Computed values

Ga2AlInSb4 (space group No. 38) | TASK | calculated band gap E_g: 0.81 eV
Zn2RbBO3Br2 (space group No. 155) | DFT-r2SCAN | conduction-band effective mass: 0.44 m_e
GaZn2AgSe4 (space group No. 121), -1.2% strain applied along the [110] axis | r²SCAN+D4 | strain energy: 0.719 meV/atom | uniaxial stress (tension positive): -0.816 GPa
AlGaPdNi (space group No. 216) | DFT-PBEsol (remark: without LO-TO splitting) | maximum zone-center phonon frequency (no LO-TO splitting): 277 1/cm
BiTaGa2O8 (space group No. 65) | DFT-r2SCAN | harmonic mean of the directional hole effective masses: 1.625 m_e
OsB (space group No. 187) | DFT-r2SCAN | density of states within about 0.2 eV of the Fermi energy: 0.243 states/eV per atom | mean Fermi velocity ⟨v_F⟩: 7.914 10⁵ m/s | orientationally averaged unscreened plasma frequency: 6.564 eV | Drude ħω_p (ab-plane component): 7.202 eV | ħω_p,c: 5.053 eV | orientation-averaged ρλ product: 10.21 10⁻¹⁶ Ω m²
Bi2STeBr2 (space group No. 156) | r²SCAN+D3(BJ) | min. optical phonon freq. at Γ (imag. as negative): 18.09 1/cm
GaRbGe (space group No. 194) | DFT-PBEsol | compression modulus: 31 GPa
Zn2Mg2CdSTe4 (space group No. 8) | DFT (LDA) | calculated band gap E_g: 1.08 eV
spinel In2CdO4, +2% equibiaxial strain in (110) | DFT-r2SCAN | calculated minimum direct band gap: 1.476 eV
TiNb2C2 (space group Immm) | DFT-HSE06 | density of states within about 0.2 eV of the Fermi energy: 0.307 states/eV per atom
RhLiF4 (space group No. 65), +2.4% axial strain along [010] at fixed cross-section | DFT-HSE06 (remark: without LO-TO splitting) | maximum zone-center phonon frequency (no LO-TO splitting): 578 1/cm
Ag (space group Fm-3m), +2% uniaxial strain along [110], other dimensions held | DFT-r2SCAN | mean nearest-neighbor separation: 2.902 angstrom | min. Ag–1NN distance: 2.902 angstrom | longest Ag bond length in the first coordination shell: 2.960 angstrom
Zn4CdSe2Te3 (space group No. 160) | DFT-PBEsol | G_H: 22.03 GPa | modulus of elasticity (Hill average): 57.86 GPa | stiffness matrix element C11: 83.92 GPa | stiffness matrix element C12: 34.91 GPa | stiffness matrix element C13: 32.42 GPa
ZnCdMnO3 (space group No. 164), at the lattice parameters of MgCdZnO3 | PBEsol+SOC | calculated band gap E_g: 0.00 eV
Fe2YMg2 (space group No. 139) | DFT-r2SCAN | min. optical phonon freq. at Γ (imag. as negative): 135.8 1/cm
CO2 (space group P42/mnm) | SevenNet-0+D3(BJ) (machine-learned potential) | min. optical phonon freq. at Γ (imag. as negative): 107.5 1/cm
CaAu (space group No. 63) | DFT-r2SCAN | density of states within about 0.2 eV of the Fermi energy: 0.504 states/eV per atom
NaYOS (space group No. 166) | GAM | conduction-band effective mass: 0.43 m_e
SnCeMg (space group No. 139) | WC | density of states within about 0.2 eV of the Fermi energy: 3.246 states/eV per atom | near-E_F spin polarization: 77.61 % | largest local magnetic moment (spin contribution): 0.689 μB [experimental value: SnCeMg (Pnma): ordered moment = 1.45 μB (for Ce, 2 K, neutron powder diffraction)]
Co2NiMgN (space group P4/mmm) | DFT-r2SCAN | volume per atom: 10.9 Å^3/atom
ZrNa2Li2S3Se (space group No. 1) | DFT-PBEsol (remark: doubtful: it relaxed to a cell whose proportions differ from the given one's by over 8%) | transverse elastic wave velocity in the polycrystal: 1.720 km s⁻¹ | Debye temperature Θ_D from the average sound velocity: 193.1 K
V3HfC4 (space group No. 221) | PET-MAD-S 1.6 (machine-learned potential) | G_H: 152.2 GPa | modulus of elasticity (Hill average): 377.5 GPa | highest Γ-point phonon frequency of the simulation cell: 785.7 1/cm | ΔH_mix relative to HfC (Fm-3m) and VC (Fm-3m): 119.8 meV/atom | ν (Hill average): 0.240 | v_L (polycrystal): 7.491 km s⁻¹
AuAs3O8 (space group C2/m) | DFT-PBEsol | conduction-band effective mass: 0.68 m_e
Zn2BC2 (space group I4/mmm) | HSE12 | min. optical phonon freq. at Γ (imag. as negative): 132.8 1/cm
ZrHf2S4Te2 (space group No. 156), at a pressure of 2 GPa | rVV10 | min. optical phonon freq. at Γ (imag. as negative): 23.86 1/cm
δ-SnAu (space group No. 194), -0.5% strain applied along the [0001] axis | DFT-PBEsol (remark: without LO-TO splitting) | maximum zone-center phonon frequency (no LO-TO splitting): 168 1/cm
Ga2NSb (space group No. 115) | TASK | calculated band gap E_g: 0.00 eV
MnTi4 (space group No. 87) | vdW-DF-C09 (remark: doubtful: it includes the strain energy of another functional's geometry) | ΔE_f: -0.13 eV per atom
Ag3CsSe2 (space group No. 164) | PET-MAD-S 1.6 (machine-learned potential) (remark: doubtful: it relaxed to a cell whose proportions differ from the given one's by over 8%; without LO-TO splitting) | maximum zone-center phonon frequency (no LO-TO splitting): 247 1/cm
MgPbSrO2ICl (space group No. 8) | DFT-HSE06 | calculated minimum direct band gap: 4.043 eV
Ag2KCl3 (space group No. 71) | DFT-HSE06 | calculated band gap E_g: 2.75 eV